Calculated properties

FeO7P3 (C2221) by DFT-HSE06 (remark: not the ground state; doubtful) -> calculated band gap 0.00 eV
AlAs2In4N3 (Cm) by DFT-HSE06 -> calculated band gap 0.00 eV
lithium vanadium selenide (LiVSe2) (R3m), biaxially strained by -0.75% in the (0001) plane by PBEsol+DMFT -> calculated band gap 0.42 eV
CSe2 (P42/mnm) by r2SCAN+D4 -> calculated band gap 2.51 eV
cesium potassium tungsten bromide (CsKWBr6) (F-43m) by DFT-HSE06 -> calculated band gap 0.00 eV
intermetallic Co2AuSn (P4/mmm), biaxially strained by +2% in the (100) plane by DFT (LDA) -> calculated band gap 0.00 eV
C9H7N5 (P-1) by GW (G0W0 from r2SCAN) -> calculated band gap 6.36 eV
MoB (I41/amd), +3% uniaxial strain along [001], other dimensions held by HSEsol -> calculated band gap 0.00 eV [measured: unstrained MoB (α, I41/amd): band gap = 0 eV (metallic, no gap)]
kesterite-type Cu2GeSe4Zn by N12-SX -> calculated band gap 1.15 eV [measured: band gap = 1.38 eV (powder, diffuse reflectance)]
silver nickel fluoride (AgNiF4) (P21/c), parallel magnetic moments by DFT-PBEsol -> calculated band gap 0.00 eV
Co2Mn2Ni6PdPt5 (Fmm2) by PBEsol+DMFT -> calculated band gap 0.00 eV
strontium ruthenium iron oxide (Sr3RuFe2O9) (P-3m1), biaxially strained by +0.5% in the (11-20) plane by DFT-HSE06 -> calculated band gap 0.00 eV
Be2Zn3S5 (R3m), -1.2% uniaxial strain along [0001] by mBJ -> calculated band gap 4.06 eV
Cu2SiSe2S (Cmc21) by RS-DDH -> calculated band gap 1.60 eV
Ag2BaS3SeSi (Cmc21) by WC -> calculated band gap 0.65 eV
As4Ga4In3Sb3 (R3m), biaxially strained by -1% in the (10-10) plane by DFT-r2SCAN -> calculated band gap 0.00 eV
hafnium cobalt nickel germanide (Hf4CoNi3Ge4) (I-42m), biaxially strained by +2% in the (001) plane by DFT-HSE06 -> calculated band gap 0.00 eV
Al3GeIrSnY3 (P-6), [11-20] axis strained uniaxially by +1.5% by rev-vdW-DF2 -> calculated band gap 0.00 eV
As2Rb2SSc2 (I4/mmm) by DFT (LDA) -> calculated band gap 0.00 eV
intermetallic NbPt (Pm-3m) by PBEsol+SOC -> calculated band gap 0.00 eV [measured: NbPt (phase not stated): band gap = 0 eV (a metal, no gap)]
Pb4ZnS2Se3 (R-3m) by r2SCAN+SOC (remark: doubtful: the gap is so narrow that the bands may be crossed or inverted) -> calculated band gap 0.08 eV
KGaBr6 (P1) by GW (G0W0 from r2SCAN) -> calculated band gap 5.01 eV
copper tungsten sulfide (CuWS4) (P2/c), at 6 GPa by DFT-PBEsol -> calculated band gap 0.00 eV
BrCl3Cs2I2Sn (Fmm2) by PBE0-1/3 -> calculated band gap 3.63 eV